Simulation summary

formula	space group	theory	formation energy [eV per atom]	expt.
Ba4MnO5	P-1	r2SCAN+U	-2.66	-
Li2Tl	P6/mmm	r²SCAN	-0.24	-
Cs2NaCeCl6	Fm-3m	r²SCAN	-2.46	formation enthalpy = -2389 kJ/mol, or -2.476 eV/atom (ideal cryolite (elpasolite), cubic, single crystal, 298 K, solution calorimetry with thermochemical cycle)
MnPtBe2	Fm-3m	GGA-PBE	-0.46	-
sodium tetrahydridoborate	F-43m	GGA-PBE	-0.31	NaBH4 (Fm-3m): formation enthalpy = -191.84 kJ/mol, or -0.33138 eV/atom (single crystal, 298.15 K, solution calorimetry)
(S2IF2)(BF4)	P1	r2SCAN+D3	-1.83	-
Ta2NbBr6Cl	I4/mmm	r2SCAN+rVV10	-1.06	-
Rb2CuInCl6	Fm-3m	r²SCAN	-1.61	-
Tl2CaO4	Fd-3m	r2SCAN+rVV10	-1.52	-
Cs2CoO3	C2/m	r²SCAN	-1.44	-
LaRhTe	P2_13	r²SCAN	-1.04	-
KZn4TlSb4	I222	r²SCAN	-0.10	-